Calculated properties

Formula & Space group & Case & Functional & Remark & Mean atomic volume [Å3/atom] & expt. \\
\hline
trigonal PtCs$_{2}$C$_{2}$ & P$\bar{3}$m1 & - & PET-OMat-S (machine-learned potential) & - & 30.1 & volume = 28.71 Å³/atom (diffraction) \\
Ni4N & P-43m & +2% biaxial strain in the (001) plane & PET-OMAD-S (machine-learned potential) & - & 10.4 & - \\
orthorhombic AlYIn$_{2}$N$_{4}$ & Fmm2 & - & DFT (PBEsol) & doubtful: it relaxed to a cell whose proportions differ from the given one's by over 8% & 14.5 & - \\
cubic Fe$_{2}$Ta & Fd$\bar{3}$m & - & revPBE & doubtful & 13.4 & - \\
hexagonal Ga$_{2}$CuNaO$_{4}$ & P$\bar{6}$m2 & - & DFT (PBEsol) & - & 11.6 & - \\
omega-phase Ti & - & biaxial ε$_{∥}$ = +1%, (10$\bar{1}$0) plane & GFN1-xTB (tight binding) & - & 18.4 & unstrained Ti (P63/mmc): volume = 17.66 Å³/atom (diffraction) \\
PbMgSSe & R3m & - & DFT (PBEsol) & - & 22.9 & - \\
cubic Ag$_{3}$NO$_{4}$ & P$\bar{4}$3n & - & DFT (PBE) & - & 13.0 & - \\
monoclinic VNiTe$_{4}$ & P2$_{1}$/m & uniaxial strain ∥ [010]: +2.4% & DFT (PBEsol) & - & 23.9 & - \\
monoclinic Al$_{3}$As$_{2}$Sb & Cm & - & DFT (PBEsol) & - & 24.9 & - \\
monoclinic Al$_{2}$GaInN$_{4}$ & Cm & uniaxial strain ∥ [010]: +1.2% & DFT (PBEsol) & - & 11.9 & - \\
orthorhombic NiPdPtFe$_{3}$ & Pmm2 & - & EAM (force field) & - & 12.5 & - \\
monoclinic CoFeB$_{2}$ & P2$_{1}$/m & - & DFT (PBEsol) & - & 7.6 & - \\
trigonal Pb$_{3}$SSe$_{2}$ & P$\bar{3}$m1 & - & PET-MAD-S 1.6 (machine-learned potential) & - & 28.6 & - \\
orthorhombic NbTiZrN$_{3}$ & Imm2 & - & PET-OMAD-S (machine-learned potential) & - & 10.6 & - \\
RuCoAl2 & Fm-3m & - & DFT (PBE) & - & 12.6 & - \\
monoclinic SnSi$_{3}$C$_{2}$Ge$_{2}$ & Pm & - & rev-vdW-DF2 & - & 16.3 & - \\
orthorhombic In$_{2}$BSb$_{3}$ & Imm2 & uniaxial strain ∥ [001]: -2.4% & PET-MAD-S 1.6 (machine-learned potential) & - & 28.0 & - \\
rock-salt SnTe & Fm-3m & - & rSCAN & - & 32.4 & volume = 31.45 Å³/atom (diffraction) \\
trigonal AlNi & P$\bar{3}$m1 & - & rev-vdW-DF2 & - & 12.9 & AlNi (Pm-3m): volume = 11.96 Å³/atom (diffraction) \\
rock-salt MgS & Fm-3m & - & CHGNet 0.3.0 (machine-learned potential) & - & 17.9 & volume = 17.61 Å³/atom (diffraction) \\
orthorhombic PtSi & Pmmn & - & DFT (PBEsol) & - & 14.3 & PtSi (Pnma): volume = 14.95 Å³/atom (diffraction) \\
HfZr3O8 & C2/c & - & DFT (PBE) & - & 11.4 & - \\
Sc2BN3 & P-3m1 & - & DFT (PBEsol) & - & 9.2 & - \\
zinc blende Si$_{0.5}$Ge$_{0.5}$ & F$\bar{4}$3m & biaxial ε$_{∥}$ = +1%, (001) plane & GFN1-xTB (tight binding) & - & 23.4 & - \\
α-AlLiO$_{2}$ & R$\bar{3}$m & - & MACE-MPA-0 (machine-learned potential) & - & 8.3 & AlLiO2 (P41212): volume = 10.43 Å³/atom (345 K, diffraction) \\
cubic Fe$_{4}$N & Pm$\bar{3}$m & - & DFT (PBE) & doubtful & 10.9 & Fe4N (P-43m): volume = 10.89 Å³/atom (diffraction) \\
monoclinic Sn$_{2}$Cu$_{3}$Ag$_{3}$ & Pm & - & DFT (PBEsol) & - & 16.2 & - \\
hexagonal Hg$_{2}$La & P6/mmm & biaxial ε$_{∥}$ = -2%, (0001) plane & PET-OMat-S (machine-learned potential) & - & 26.9 & unstrained Hg2La (P6/mmm): volume = 25.83 Å³/atom (diffraction) \\
trigonal SnMg$_{4}$SiO$_{8}$ & P3m1 & uniaxial strain ∥ [0001]: +1% & rigid-ion Morse (force field) & - & 11.7 & - \\
tetragonal PtCoFe$_{6}$ & P4/mmm & uniaxial strain ∥ [110]: -3% & DFT (PBE) & - & 12.2 & - \\
rhombohedral CuAg$_{3}$I$_{4}$ & R$\bar{3}$m & - & DFT (PBE) & - & 27.8 & - \\